First-principles data

GFN1-xTB (tight binding) gives trigonal ordered MoS0.5Se1.5 in P-3m1, trigonal (P-3m1-type order, 20% pairs of dissimilar atoms) (remark: doubtful: it relaxed to a cell whose proportions differ from the given one's by over 8%) an average volume per atom of 19.6 Å3/atom.

GFN1-xTB (tight binding) gives monoclinic ordered Si0.5Ge0.125Sn0.375 in P2, monoclinic a Hill-averaged shear modulus GH of 22.39 GPa, an aggregate Young's modulus Y (VRH) of 60.62 GPa, a Hill-averaged Poisson ratio of 0.354, a Vickers hardness (empirical model) of 3.381 GPa, an isotropic aggregate VP of 4.673 km s⁻¹ and a transverse acoustic velocity vT in polycrystalline form of 2.223 km s⁻¹.

rev-vdW-DF2 gives trigonal Sn2V4C3Ge3 in P3m1, trigonal (using the Sn2Si4C3Ge3 cell parameters) a DOS near EF (about ±0.4 eV) of 0.853 states/eV per atom, a spin polarization near the Fermi level of 17.11 % and a highest spin magnetic moment among all atomic sites of 1.941 μ_B.

PET-OMAD-S (machine-learned potential) predicts that hexagonal YTe (yttrium monotelluride) in P-6m2, hexagonal has a C44 of 54.27 GPa.

SevenNet-0 (machine-learned potential) predicts that VB in Fm-3m has an average volume per atom of 9.2 Å3/atom. In experiments on VB (Cmcm), the volume is 9.16 Å³/atom (295 K, diffraction).

DFT-r2SCAN gives YSc2Al2N5 in Cm a computed bandgap of 1.01 eV.

SevenNet-l3i5 (machine-learned potential) predicts that monoclinic ordered Ta0.5Nb0.5O2 in P21/c, monoclinic (+2.4% isotropic strain within the (100) plane) has a strain energy of 13.76 meV/atom and a mean in-plane stress σ∥ (positive = tensile) of 7.614 GPa.

DFT-r2SCAN predicts that tetragonal Ca2TiSnO6 in P4mm, tetragonal (remark: doubtful) has a directional harmonic mean hole mass ⟨1/mh*⟩⁻¹ of 1.592 m₀.

PET-OMat-S (machine-learned potential) predicts that Zn5S2Se2Te in I-4m2 has a Hill-averaged shear modulus GH of 27.71 GPa, an aggregate Young's modulus Y (VRH) of 71.53 GPa, a C11 of 102.4 GPa, a C12 of 24.63 GPa, a C13 of 45.03 GPa and a C33 of 78.42 GPa.

PET-OMat-S+D3(BJ) (machine-learned potential) predicts that I-aurous bromide in I41/amd, tetragonal (ε_biax = +2% in the (110) plane, all other strains zero) has a strain energy of 2.629 meV/atom and a mean in-plane stress σ∥ (positive = tensile) of 0.680 GPa.

DFT-PBEsol gives Cr5Te8 in P-3m1 (at 2 GPa) a DOS near EF (about ±0.4 eV) of 0.470 states/eV per atom, a spin polarization near the Fermi level of 60.05 % and a highest spin magnetic moment among all atomic sites of 2.761 μ_B.

DFT-PBEsol predicts that monoclinic Ag2In2SeS3 in C2, monoclinic (remark: doubtful: the gap is so narrow that the bands may be inverted) has a directional harmonic mean hole mass ⟨1/mh*⟩⁻¹ of 0.120 m₀.

DFT-r2SCAN predicts that orthorhombic Ba2CdGeO5 in Pmm2, orthorhombic (pressurized to 6 GPa) has a lattice constant a of 4.034 angstrom, a lattice constant b of 8.238 angstrom, a cell length c of 4.283 angstrom, a density of 6.298 g/cm3, a mean nearest-neighbor separation of 2.081 angstrom and a min. O–1NN distance of 1.728 angstrom.

DFT-PBE gives tetragonal BaSrHfTiO6 in I-4, tetragonal a computed bandgap of 2.65 eV.

DFT-PBEsol gives AlMo in Cmmm (remark: doubtful) a mean carrier speed at the Fermi energy of 6.559 10⁵ m/s.

DFT-r2SCAN predicts that trigonal TiSiC2 in P3m1, trigonal (+1% isotropic strain within the (0001) plane) has a directional harmonic mean hole mass ⟨1/mh*⟩⁻¹ of 0.662 m₀, a strain energy of 2.519 meV/atom and a mean in-plane stress σ∥ (positive = tensile) of 3.903 GPa.

DFT-r2SCAN predicts that rhombohedral Bi2FeAlO6 in R3, rhombohedral (+2% isotropic strain within the (0001) plane) (remark: not the ground state) has a magnetic moment of 0.50 μ_B/atom.

PW91 predicts that orthorhombic CoAg3 in Pmm2, orthorhombic has a magnetic moment of 0.44 μ_B/atom.

DFT-PBEsol predicts that hexagonal Na3As (trisodium arsenide) in P63/mmc, hexagonal has a lattice constant a of 5.043 angstrom, a cell length c of 8.977 angstrom, a density of 2.417 g/cm3 and a mean nearest-neighbor separation of 2.938 angstrom. Experimentally, Na3As (P63/mmc) has a = 5.098, c = 9 Å (AsNa3 type (hP8)) and a density of 2.328 g/cm³ (hexagonal).

DFT-r2SCAN predicts that cubic Sn3N4 (tritin tetranitride) in I-43d, cubic (remark: doubtful) has a directional harmonic mean hole mass ⟨1/mh*⟩⁻¹ of 1.070 m₀.

DFT-HSE06 gives rhombohedral barium titanium oxide (+2% strain along [0001], no Poisson relaxation) a computed minimum direct energy gap of 4.689 eV. Experimentally, unstrained BaTiO3 (tetragonal, P4mm) has a smallest direct gap of 3.05 eV (single crystal, 298 K, from k^2 extrapolation, optical absorption edge).

optB88-vdW predicts that hexagonal trisodium bismuthide in P63/mmc, hexagonal (remark: without LO-TO splitting) has a highest phonon wavenumber at q = 0 (without LO–TO splitting) of 183 1/cm.

PET-OMat-S (machine-learned potential) gives antifluorite dimagnesium plumbide (-1.5% uniaxial deformation along [001]) (remark: without LO-TO splitting) a highest phonon wavenumber at q = 0 (without LO–TO splitting) of 201 1/cm.

DFT (LDA) gives trigonal Ge3BrI5 in P3m1, trigonal a Hill-averaged shear modulus GH of 10.35 GPa, an aggregate Young's modulus Y (VRH) of 26.54 GPa, a C11 of 45.40 GPa, a C12 of 14.25 GPa and a C13 of 10.83 GPa.